First-principles data

[RPBE] Ta2RuFe (space group P4/mmm): net moment = 0.35 μB/atom
[PET-MAD-S 1.6 (machine-learned potential)] alpha-quartz SiO2 (space group P3221), -2.4% biaxial strain in the (0001) plane: volume = 12.1 Å³/atom; vs experimental value: unstrained SiO2 (P3221): volume 12.54 Å³/atom (diffraction)
[r2SCAN meta-GGA] Na4CrFe3O8 (space group P-1): largest spin moment on one atom = 4.110 μB
[PBE+D3(BJ)] In3GaTe2Se2 (space group P3m1), -1.5% [1-100] uniaxial strain: theoretical smallest direct gap = 0.267 eV
[GW (G0W0@PBE)] Hf3TiO8 (space group P-4m2): theoretical smallest direct gap = 3.934 eV
[WC] NbMoSe2Te2, sheet, -3% biaxial strain in its plane: density of states within about 0.2 eV of the Fermi level = 0.384 states/eV per atom
[DFT (PBE)] Hf3Si3N8 (space group C2) (remark: doubtful): hole mass (harmonic mean over directions) = 1.435 m_e
[r²SCAN+rVV10] Y3TiO6 (space group P-62m), (0001) plane strained biaxially by +2%: net moment = 0.08 μB/atom
[DFT (PBEsol)] Y2InAl2N5 (space group R3m), constrained to the Sc2InAl2N5 lattice: mean electron mass = 0.33 m_e
[HSE06@PBE] magnesium niobate (space group P42/mnm), (001) plane strained biaxially by -1.5%: theoretical band gap = 4.25 eV; vs experimental value: unstrained MgNb2O6 (Pbcn): optical gap 4.2 eV (single crystal, 15 K, optical absorption edge)
[DFT (PBE)] γ-zirconium monohydride (space group P42/mmc): density of states within about 0.2 eV of the Fermi level = 0.542 states/eV per atom, mean Fermi velocity = 3.537 10⁵ m/s
[DFT (PBEsol)] BiIn (space group P4/mmm): resistivity times mean free path, ρλ (along c) = 11.42 10⁻¹⁶ Ω m²
[PET-OMAD-S (machine-learned potential)] TaMo (space group Cmmm): volume = 16.4 Å³/atom
[DFT (PBE)] InGaAl2S6 (space group P-3m1) (remark: doubtful: it includes the strain energy of another functional's geometry): energy of formation = -0.68 eV/atom
[DFT (PBEsol)] HfTi3Si2Ge2 (space group Pm), at 4.5 GPa: volume = 15.2 Å³/atom
[DFT (PBEsol)] Ti4InAlC2 (space group P-6m2), (0001) plane strained biaxially by -1.5%: density of states within about 0.2 eV of the Fermi level = 0.327 states/eV per atom, energy relative to the unstrained cell = 7.335 meV/atom, mean in-plane stress, positive in tension = -5.577 GPa
[RPBE] ScInO3 (space group R3c), +1% biaxial strain in the (10-10) plane, other dimensions held: energy relative to the unstrained cell = 2.588 meV/atom, mean in-plane stress, positive in tension = 3.100 GPa
[PBE0@PBE] InGaAl2N4 (space group I-42m): theoretical band gap = 3.56 eV
[RPBE] CoPd (space group R-3m): net moment = 1.07 μB/atom; vs experimental value: CoPd (phase not stated): saturation moment per atom 1.16 μB
[DFT (PBE)] Ge5Si3C2 (space group R3m), (0001) plane strained biaxially by -3%: density of states within about 0.2 eV of the Fermi level = 0.167 states/eV per atom
[PET-OMAD-S (machine-learned potential)] InAl2As3 (space group I-4m2): bulk modulus = 63 GPa
[DFT (PBEsol)] IGZO (space group R3m): density = 6.357 g/cm³, mean distance to the nearest neighbour = 1.985 Å, lattice constant a = 3.318 Å, lattice constant c = 25.80 Å, shortest distance from Ga to another atom = 1.916 Å; vs experimental value: InGaZnO4 (R-3m): density 6.1 g/cm³ (single crystal, epitaxial film, X-ray reflectivity)
[PW91] Fe2PtNi9 (space group P4/mmm), (100) plane strained biaxially by +4.5%: net moment = 0.94 μB/atom
[DFT (PBEsol)] ThAu2 (space group P6/mmm), at 6 GPa (remark: without LO-TO splitting): top optical phonon = 157 cm-1
[GFN1-xTB (tight binding)] ZrSSe (space group P3m1), [11-20] axis strained by +2.4%, remaining dimensions unchanged (remark: doubtful: it relaxed to a cell whose proportions differ from the given one's by over 8%): energy relative to the unstrained cell = 3.589 meV/atom, uniaxial stress, positive in tension = 2.061 GPa
[r2SCAN meta-GGA] Ru (space group Im-3m): density of states within about 0.2 eV of the Fermi level = 1.790 states/eV per atom, mean Fermi velocity = 3.999 10⁵ m/s
[DFT (PBE)] Mg2TiGeO6 (space group R3), (0001) plane strained biaxially by -0.5%: lattice constant a = 5.037 Å, lattice constant c = 13.96 Å, density = 4.304 g/cm³, mean distance to the nearest neighbour = 1.913 Å, shortest distance from Mg to its first shell of neighbours = 2.045 Å, longest distance from Mg to its first shell of neighbours = 2.191 Å
[rSCAN] zinc aluminate spinel, (001)-plane biaxial strain: +2.4%, cell clamped out of plane: theoretical smallest direct gap = 4.387 eV
[PW91] PdCoPt3Ni3 (space group Pmm2): net moment = 0.68 μB/atom
[PET-OMat-S (machine-learned potential)] BiFeO3 (space group R3m): volume = 13.5 Å³/atom; vs experimental value: BiFeO3 (R3c): volume 12.40 Å³/atom (10 K, diffraction)
[DFT (PBEsol)] ZrWTe8 (space group P422), (001) plane strained biaxially by +2.4%: energy relative to the unstrained cell = 9.499 meV/atom, mean in-plane stress, positive in tension = 2.098 GPa
[r2SCAN meta-GGA] PtRhCo2 (space group R-3m): net moment = 1.24 μB/atom